{"formula": "ordered Sc0.25Al0.75N", "sg": "P-43m", "xc": "GW (G₀W₀@PBE)", "computed bandgap energy [eV]": 4.39}
{"formula": "ZrGe2SiO8", "sg": "Amm2", "xc": "r2SCAN", "computed bandgap energy [eV]": 1.87}
{"formula": "Janus SnSSe", "sg": "P3m1", "xc": "HSE06@PBE", "computed bandgap energy [eV]": 1.40, "experiment": "SnSSe (alloy, P-3m1): band gap = 1.59 eV (nanostructure, diffuse reflectance)"}
{"formula": "ordered Sn0.125Ge0.125Si0.75", "sg": "R3m", "xc": "HSE06", "computed bandgap energy [eV]": 0.84}
{"formula": "ZrO2", "sg": "Pnma", "xc": "PBEsol", "computed bandgap energy [eV]": 4.26, "experiment": "ZrO2 (phase not stated): band gap = 5.8 eV (gate oxide)"}
{"formula": "SbNbO4", "sg": "Cmmm", "xc": "HSE06@PBE", "computed bandgap energy [eV]": 1.41, "experiment": "SbNbO4 (Pna21): band gap = 3.12 eV (powder)"}
{"formula": "Zr2Ir", "sg": "I4/mcm", "xc": "TPSS", "computed bandgap energy [eV]": 0.00, "experiment": "band gap = 0 eV (a metal, no gap)"}
{"formula": "SnGe2Si3N8", "sg": "Pm", "case": "+2.4% biaxial strain in the (001) plane", "xc": "HSE06@PBE", "computed bandgap energy [eV]": 3.76}
{"formula": "tetragonal BaTiO3", "case": "+3% biaxial strain in the (100) plane", "xc": "B3LYP", "computed bandgap energy [eV]": 3.53, "experiment": "unstrained BaTiO3 (tetragonal, P4mm): band gap = 3.2 eV"}
{"formula": "Pb2ZrSnO6", "sg": "P4mm", "case": "+1% biaxial strain in the (110) plane", "xc": "HSE06@PBE", "computed bandgap energy [eV]": 3.45}
{"formula": "CdHg5Te6", "sg": "C2", "case": "+2% biaxial strain in the (001) plane", "xc": "HSE06@PBE", "computed bandgap energy [eV]": 1.10}
{"formula": "ordered Mg0.25Zn0.75O", "sg": "Pm", "xc": "r2SCAN", "computed bandgap energy [eV]": 1.79, "experiment": "Mg0.25Zn0.75O (alloy, P63mc): band gap = 3.83 eV (film, optical absorption)"}
{"formula": "Bi2SSeTe", "sg": "R3m", "case": "R3m order with 100% unlike pairs", "xc": "r2SCAN", "computed bandgap energy [eV]": 0.38}
{"formula": "Ge4S2SeTe", "sg": "Pm", "case": "+1% biaxial strain in the (001) plane", "xc": "rev-vdW-DF2", "computed bandgap energy [eV]": 0.34}
{"formula": "Hf2SnGeO8", "sg": "Cmmm", "case": "+1% biaxial strain in the (001) plane", "xc": "HSE06@PBE", "computed bandgap energy [eV]": 3.74}
{"formula": "ordered Hg0.25Zn0.75S", "sg": "P-4m2", "case": "+1.2% biaxial strain in the (001) plane", "xc": "HSE06@PBE", "computed bandgap energy [eV]": 2.27}
{"formula": "Mo2W2Se7Te", "sg": "P3m1", "xc": "PBE+D3(BJ)", "computed bandgap energy [eV]": 0.54}
{"formula": "HfPtSi2", "sg": "Pmmm", "case": "on the lattice of TiPtSi2", "xc": "AM05", "computed bandgap energy [eV]": 0.00}
{"formula": "As4SSe3I4", "sg": "Pm", "case": "on the lattice of Sb4SSe3I4", "xc": "PBE+D3(BJ)", "computed bandgap energy [eV]": 0.96}
{"formula": "BiScN2", "sg": "C2/m", "xc": "HSE06", "computed bandgap energy [eV]": 0.80}
{"formula": "B3 TiC", "xc": "LDA (VWN)", "computed bandgap energy [eV]": 0.33}
{"formula": "SbSCl", "sg": "Pnma", "xc": "r2SCAN+D3(BJ)", "computed bandgap energy [eV]": 1.86}
{"formula": "Sr2GaTaO6", "sg": "Fm-3m", "case": "+2% biaxial strain in the (110) plane", "xc": "GLLB-SC", "computed bandgap energy [eV]": 6.40}
{"formula": "Gd2Mo2O7", "sg": "Fd-3m", "xc": "PBEsol", "computed bandgap energy [eV]": 0.00}